First-principles data

| Compound | Space group | Case | Theory | Remark | Result | experimental value |
|---|---|---|---|---|---|---|
| AlMnTlF6 | P312 | neutral Al interstitial (Al_i), 27-site supercell | PBE0-1/3 | doubtful | computed widest gap in the density of states around E_F 2.776 eV | - |
| CdBeSe2 | I-42d | - | SCAN0 | - | computed widest gap in the density of states around E_F 3.651 eV; computed HOMO-LUMO gap 3.651 eV | - |
| PtSrBaO3 | C2/m | P at the O position (P_O) (site 2 of 3), site fraction 1/18 | DFT-PBEsol | doubtful | computed widest gap in the density of states around E_F 0.431 eV | - |
| ordered MgIn0.5Al1.5O4 | C2/m | neutral O-site vacancy (V_O) (next to 1 Al), 28-site supercell | CAM-B3LYP | - | computed widest gap in the density of states around E_F 6.589 eV; computed HOMO-LUMO gap 6.589 eV | - |
| InGa4Al3N8 | Pm | - | DFT-HSE06 | - | computed widest gap in the density of states around E_F 3.217 eV; computed HOMO-LUMO gap 3.217 eV | - |
| Al8PAs3Sb4 | R3m | - | DFT-HSE06 | - | computed widest gap in the density of states around E_F 1.126 eV; computed HOMO-LUMO gap 1.126 eV | - |
| 6H-SiC | P63mc | Ir at the Si position (Ir_Si) (site 2 of 3), site fraction 1/24 | HSE12s | - | computed widest gap in the density of states around E_F 1.087 eV; computed HOMO-LUMO gap 0.038 eV; total magnetic moment per cell 1 μB; max. atomic spin moment m_s 0.370 μB | undoped SiC (6H, P63mc): band gap 3.03 eV |
| alpha-MoNiO4 | - | - | DFT-HSE06 | - | computed widest gap in the density of states around E_F 3.966 eV; computed HOMO-LUMO gap 3.966 eV; max. atomic spin moment m_s 1.733 μB | band gap 2.2 eV, ordered moment 1.62 μB (for Ni, 1.5 K, neutron powder diffraction) |
| SnPdSe3 | C2/m | neutral Pd-site vacancy (V_Pd), 30-site supercell | DD-r2SCANH | doubtful | computed widest gap in the density of states around E_F 0.845 eV; computed HOMO-LUMO gap 0.845 eV | - |
| ordered Ga0.25Al0.75N | R3m | - | DFT-HSE06 | - | computed widest gap in the density of states around E_F 4.123 eV; computed HOMO-LUMO gap 4.123 eV | Ga0.25Al0.75N (alloy, wurtzite, P63mc): band gap 5.25 eV (film, 300 K, deep-UV photoluminescence) |
| ScLuLa2O6 | P-6m2 | Y at the Lu position (Y_Lu), site fraction 1/4 | DFT-HSE06 | - | computed widest gap in the density of states around E_F 4.882 eV; computed HOMO-LUMO gap 4.882 eV | - |
| ScYLi2Se4 | P2/m | Pb at the Sc position (Pb_Sc), site fraction 1/4 | DFT-HSE06 | - | computed widest gap in the density of states around E_F 1.727 eV; computed HOMO-LUMO gap 0.000 eV | - |